Computed values

According to GGA-PBEsol, rhombohedral F3Ti has a magnetic moment of 0.2 μB/atom.
According to LDA, CrS [C2/c] (remark: in its own antiferromagnetic order) has a magnetic moment of 0.0 μB/atom.
At the MS2 level, monoclinic Ni3Ta shows a magnetic moment of 0.0 μB/atom.
At the BEEF-vdW level, NaS2Yb [R-3m] (remark: in its own antiferromagnetic order) shows a magnetic moment of 0.0 μB/atom. In experiments on NaS2Yb (R-3m), the saturation moment per atom is 0.4 μB (in a saturating field, in the basal plane, high-field magnetization).
At the HSEsol level, CeRhIn5 [P4/mmm] shows a magnetic moment of 0.1 μB/atom.
According to r2SCAN+rVV10, CoBr2 [P-3m1] (remark: in its own antiferromagnetic order) has a magnetic moment of 0.0 μB/atom.
According to r2SCAN+D3, BaTm2CuO5 [Pnma] (remark: in its own antiferromagnetic order; 4f moments left out) has a magnetic moment of 0.0 μB/atom.
At the revPBE+D3 level, Ni3Sn-type InSc3 shows a magnetic moment of 0.4 μB/atom. As measured, InSc3 (P63/mmc) has a saturation moment per atom of 0.05 μB.
At the PBE+D3 level, AsGd [Fm-3m] shows a magnetic moment of 3.5 μB/atom.
At the rVV10 level, Pd2HfGa [Fm-3m] shows a magnetic moment of 0.0 μB/atom.
According to LDA, tetragonal Mo5Si3 has a magnetic moment of 0.0 μB/atom.
According to vdW-DF2, Pt [Fm-3m] has a magnetic moment of 0.0 μB/atom.